* orthorhombic FeGeSi (space group Fmmm, no. 69), biaxial ε_∥ = -1.5%, (001) plane: DFT (LDA) DOS near E_F (about ±0.4 eV) 0.425 states/eV per atom, highest spin moment of any atom 1.214 μB
* ZnSnO2 (space group P4mm), at 2 GPa: DFT (LDA) cell volume per atom 14.9 Å3/atom
* orthorhombic scandium gallium nitride (Sc₆GaN₇) (space group Immm, no. 71), biaxial ε_∥ = -1%, (001) plane: DFT-PBEsol lattice parameter along the a axis 3.111 Å, cell parameter along the b axis 4.422 Å, cell parameter along the c axis 22.00 Å, ρ 4.802 g/cm3, mean nearest-neighbour distance 2.195 Å, minimum first-shell distance around Ga 2.167 Å
* cubic Os-Ga compound Os₃Ga (space group Fm-3m, no. 225): vdW-DF-C09 calculated E_gap 0.00 eV
* hexagonal octalithium silicate (space group P6₃cm, no. 185), shear strain of +1.5% between the [11-20] and [1-100] directions: HSE06@PBE calculated E_gap 6.34 eV
* monoclinic indium gallium aluminum nitride (InGa₃Al₂N₆) (space group Cm, no. 8): DFT-PBEsol electron band mass 0.18 m0
* tetragonal magnesium cadmium telluride (MgCdTe₂) (space group P-4m2, no. 115), uniaxial strain ∥ [001]: -2.4%: DFT-PBEsol calculated E_gap 1.47 eV
* delafossite AgTaN₂, biaxial ε_∥ = +1%, (11-20) plane: DFT-PBE electron band mass 0.34 m0
* orthorhombic HfTaNbZrO₈ (space group Cmm2, no. 35), uniaxial strain ∥ [100]: +3%: DFT-r2SCAN (remark: doubtful) DOS near E_F (about ±0.4 eV) 0.482 states/eV per atom
* Zr2Se3S, sheet, -1.5% biaxial strain in its plane: MS2 IP 5.88 eV
* rutile hafnium(IV) oxide (space group P4₂/mnm, no. 136): DFT-PBE c44 100.8 GPa
* orthorhombic vanadium cobalt silicide (VCoSi) (space group Pnma, no. 62), biaxial ε_∥ = -1%, (001) plane: DFT-PBE cell volume per atom 11.9 Å3/atom [experiment: unstrained VCoSi (Pnma): volume 12.23 Å³/atom (293 K, diffraction)]